Simulation summary

ZrFe4Al (F-43m)
functional: DFT-r2SCAN
volume per atom: 13.6 Å³ per atom

Ag2CrO4 (Fd-3m)
functional: DFT-r2SCAN
volume per atom: 13.0 Å³ per atom
experiment: Ag2CrO4 (Pnma): volume 13.99 Å³/atom (diffraction)